Computed values

compound  symmetry  system  expt.  theory  remark  result
simple cubic Sn  -  -  Sn (I41/amd): volume 27.06 Å³/atom (298 K, diffraction)  DFT (PBEsol)  -  volume per atom 28.0 Å³ per atom
NiPS<sub>3</sub>  C2/m  ε<sub>biax</sub> = -1% in the (001) plane  -  r2SCAN+rVV10  -  maximum distance from P to its first-shell neighbors 2.164 Å; ε<sub>zz</sub> (z normal to the (001) plane) 0.375 %
ZnMgO<sub>2</sub>  Cm  ε<sub>biax</sub> = -3% in the (001) plane  -  PET-MAD-S 1.6+D3(BJ) (machine-learned potential)  -  volume per atom 11.3 Å³ per atom
Nb<sub>2</sub>TaN<sub>3</sub>  P-3m1  -  -  DFT (PBE)  -  formation energy -0.96 eV atom⁻¹
LiAlO2  P41212  -1.6% biaxial strain in the (001) plane  unstrained LiAlO2 (γ, P41212): refractive index 1.6014 (single crystal, at 633 nm, along c)  DFT (PBEsol)  -  lowest q = 0 optical phonon frequency ν<sub>opt</sub> (minus sign if imaginary) 123.9 cm⁻¹; average electronic part of the relative permittivity 2.792; static refractive index n(0) averaged over directions 1.671; n<sub>e</sub> − n<sub>o</sub> -0.019
SnPbO<sub>3</sub>  Amm2  -  -  DFT (PBE)  -  lowest q = 0 optical phonon frequency ν<sub>opt</sub> (minus sign if imaginary) -54.80 cm⁻¹; average electronic part of the relative permittivity 5.848; static refractive index n(0) averaged over directions 2.418
GaBP<sub>2</sub>  R3m  ε<sub>biax</sub> = +1.6% in the (0001) plane  -  DFT (PBE)  -  lowest q = 0 optical phonon frequency ν<sub>opt</sub> (minus sign if imaginary) 129.4 cm⁻¹
BaSrO2  R-3m  -  -  PBE+D3(BJ)  -  formation energy -1.97 eV atom⁻¹
polarite (PdBi)  -  ε<sub>biax</sub> = -0.8% in the (100) plane  PdBi (Cmc21): a = 8.707, b = 7.203, c = 10.662 Å (diffraction, on the paper's own axes); unstrained PdBi (sobolevskite, P63/mmc): density 11.88 g/cm³ (X-ray density)  DFT (PBEsol)  -  cell parameter a 8.868 Å; lattice constant b 7.139 Å; unit-cell edge length c 10.51 Å; mass density 12.60 g/cm^3; ⟨d<sub>NN</sub>⟩ 2.851 Å; shortest Bi nearest-neighbour distance 2.827 Å
Zn<sub>2</sub>Cd<sub>3</sub>S<sub>3</sub>Se<sub>2</sub>  Cm  +0.75% axial strain in the [001] direction  -  Stillinger-Weber (force field)  -  strain-induced change in total energy 0.428 meV/atom; uniaxial stress (tension positive) 0.757 GPa
YH<sub>3</sub>O<sub>3</sub>  P6<sub>3</sub>  -  -  DFT (PBEsol)  -  lowest q = 0 optical phonon frequency ν<sub>opt</sub> (minus sign if imaginary) 149.7 cm⁻¹; average electronic part of the relative permittivity 3.474; static refractive index n(0) averaged over directions 1.864; n<sub>e</sub> − n<sub>o</sub> 0.064
Al<sub>2</sub>B<sub>2</sub>N<sub>3</sub>P  Pmm2  -  -  DFT (PBE)  doubtful  direction-averaged hole mass m<sub>h</sub> (harmonic mean) 0.709 m0
HfSeTe  -  2D slab, biaxial strain ε<sub>∥</sub> = +2.4%  -  HSE06 hybrid DFT  -  E<sub>vac</sub> − E<sub>CBM</sub> 4.77 eV
WMoN2  P3m1  -0.75% biaxial strain in the (0001) plane  -  DFT (PBE)  -  ε<sub>zz</sub> (z normal to the (0001) plane) 0.462 %
cubic Y<sub>2</sub>O<sub>3</sub>  Ia-3  -  volume 14.91 Å³/atom (diffraction)  r2SCAN meta-GGA  -  volume per atom 14.9 Å³ per atom
W<sub>2</sub>VNb  P2/m  +2.4% axial strain in the [010] direction  -  SCAN  -  D(E) averaged from about 0.2 eV below to about 0.2 eV above E<sub>F</sub> 0.775 states/eV per atom; average electron speed at the Fermi level 4.888 10⁵ m/s
RuCoPtCu  P4mm  -  -  WC  -  calculated band-gap energy 0.00 eV
Nb<sub>2</sub>S<sub>3</sub>Se  P3m1  -  -  DFT-LDA  -  D(E) averaged from about 0.2 eV below to about 0.2 eV above E<sub>F</sub> 0.888 states/eV per atom
GaIn<sub>3</sub>P<sub>4</sub>  P-43m  -  -  DFT (PBEsol)  without LO-TO splitting  ω<sub>max</sub>(Γ) 327 cm⁻¹
hexagonal CdSe  -  -1.5% axial strain in the [0001] direction  unstrained CdSe (wurtzite, P63mc): band gap 1.73 eV  DFT (PBE)  -  calculated direct gap E<sub>g</sub>,dir 0.697 eV
Pt<sub>3</sub>SSe<sub>5</sub>  P3m1  ε<sub>biax</sub> = +1.5% in the (0001) plane  -  PBE+D3(BJ)  -  calculated band-gap energy 0.00 eV
MoWO<sub>6</sub>  -  2D slab  -  DFT (PBEsol)  doubtful  IP 8.77 eV
PdNiSi2  P21/m  +4.5% biaxial strain in the (001) plane  -  r2SCAN meta-GGA  -  D(E) averaged from about 0.2 eV below to about 0.2 eV above E<sub>F</sub> 0.284 states/eV per atom
Ba3Hf3Al2  P-4m2  at 3 GPa  -  DFT (PBEsol)  -  D(E) averaged from about 0.2 eV below to about 0.2 eV above E<sub>F</sub> 1.203 states/eV per atom
PaNdBa<sub>2</sub>O<sub>6</sub>  Fm-3m  -  -  MACE-MPA-0 (machine-learned potential)  -  volume per atom 18.4 Å³ per atom
wurtzite GaN  P63mc  -  highest zone-centre phonon 692 cm⁻¹ (300 K, inelastic x-ray scattering)  DFT (PBEsol)  without LO-TO splitting  ω<sub>max</sub>(Γ) 680 cm⁻¹
Ir<sub>2</sub>W<sub>3</sub>Ti<sub>3</sub>  Pmm2  ε<sub>biax</sub> = -2.4% in the (001) plane  -  r2SCAN meta-GGA  -  calculated band-gap energy 0.00 eV
MoSnS<sub>2</sub>Se<sub>2</sub>  P3m1  -  -  DFT-LDA  doubtful: it includes the strain energy of another functional's geometry  formation energy -0.47 eV atom⁻¹
NiAu<sub>2</sub>PtSi<sub>4</sub>  Pm  -  -  LDA (VWN)  -  calculated band-gap energy 0.00 eV
MnMgC<sub>2</sub>O<sub>6</sub>  R-3  -  -  r2SCAN+rVV10  -  calculated band-gap energy 3.40 eV
Ti<sub>2</sub>CN  Cmmm  +4.5% shear deformation between [100] and [010]  -  DFT (PBEsol)  -  D(E) averaged from about 0.4 eV below to about 0.4 eV above E<sub>F</sub> 0.310 states/eV per atom
Al<sub>4</sub>CuNiIr<sub>2</sub>  Cmmm  ε = +2.4% along [010], all other strain components zero  -  LDA (VWN)  -  D(E) averaged from about 0.2 eV below to about 0.2 eV above E<sub>F</sub> 0.336 states/eV per atom